DFT results

Within r2SCAN meta-GGA, rhombohedral LiBrF$_{6}$ (R$\bar{3}$m) is found to have a volume of 15 Å³ per atom.
Within SevenNet-0 (machine-learned potential), monoclinic PdCo$_{4}$Mn (P2/m) is found to have a volume of 12 Å³ per atom.
Cu5PdNi2 (I4/mmm) was studied in vdW-DF3-opt1, where its volume equals 12 Å³ per atom.
AlBrI2 (P-1) (at 8 GPa) was studied in BEEF-vdW, where its volume equals 28 Å³ per atom.
tetragonal BiIn$_{2}$CuSe$_{2}$ (I$\bar{4}$m2) was studied in DFT (PBEsol), where its volume equals 28 Å³ per atom.
Within r2SCAN meta-GGA, tetragonal Sr$_{3}$Ge$_{2}$O$_{7}$ (I4/mmm) (+1.5% uniaxial strain along [110]) is found to have a volume of 12 Å³ per atom.
Within DFT (PBEsol), C54 TiGe2 (Fddd) (-3% uniaxial strain along [010]) is found to have a volume of 15 Å³ per atom. As measured, unstrained TiGe2 (Fddd) has a volume of 15.97 Å³/atom (diffraction).
Within r2SCAN meta-GGA, orthorhombic InHgPdPt (Pmmm) (at 4 GPa) is found to have a volume of 17 Å³ per atom.
HfTiMo2N2 (Pm) was studied in DFT-LDA, where its volume equals 12 Å³ per atom.
Within DFT (PBEsol), tetragonal In$_{3}$Ru (P4$_{2}$/mnm) (+0.5% uniaxial strain along [100]) is found to have a volume of 22 Å³ per atom.
Ga2SiO5 (Cmcm) was studied in DFT (PBEsol), where its volume equals 10 Å³ per atom.
Within PET-MAD-S 1.6+D3(BJ) (machine-learned potential), rhombohedral Bi$_{2}$Te$_{3}$ (+1.6% uniaxial strain along [0001]) is found to have a volume of 35 Å³ per atom. When unstrained Bi2Te3 (R-3m) is measured, the volume is 33.95 Å³/atom (diffraction).
Within GFN1-xTB (tight binding), trigonal SiC (P3m1) is found to have a volume of 11 Å³ per atom. Measurements on SiC (R3m) find a volume of 10.35 Å³/atom (diffraction).
monoclinic MgGeS$_{3}$ (C2/c) was studied in DFT (PBEsol), where its volume equals 21 Å³ per atom.
LiFeSe2 (R-3m) was studied in r2SCAN meta-GGA, where its volume equals 19 Å³ per atom.
half-Heusler PtTiGe (F$\bar{4}$3m) (-0.75% uniaxial strain along [110]) was studied in HSE06 hybrid DFT, where its volume equals 17 Å³ per atom.
orthorhombic Al$_{4}$CoLa (Cmcm) was studied in SG4, where its volume equals 18 Å³ per atom. As measured, Al4CoLa (Pmma) has a volume of 18.40 Å³/atom (diffraction).
Within rev-vdW-DF2, monoclinic SbTeSe$_{4}$ (P2/m) is found to have a volume of 27 Å³ per atom.
Within DFT (PBEsol), tetragonal Ga$_{4}$MoVTa (I$\bar{4}$m2) is found to have a volume of 15 Å³ per atom.
Within MACE-MPA-0 (machine-learned potential), ReIr3 (P63/mmc) is found to have a volume of 14 Å³ per atom.
orthorhombic PdPt$_{3}$Mn (Imm2) was studied in MACE-MPA-0 (machine-learned potential) (remark: not the ground state), where its volume equals 15 Å³ per atom.
monoclinic Al$_{6}$WTa (C2/m) was studied in DFT (PBEsol), where its volume equals 15 Å³ per atom.
rhombohedral TiBaO$_{3}$ (R3m) was studied in DFT (PBEsol), where its volume equals 13 Å³ per atom. As measured, TiBaO3 (R3m) has a volume of 12.85 Å³/atom (diffraction).
Within r2SCAN meta-GGA, trigonal ordered Cd$_{0.5}$Hg$_{0.5}$S$_{0.5}$Te$_{0.5}$ (P3m1) (+1.5% biaxial strain in the (11-20) plane) is found to have a volume of 31 Å³ per atom.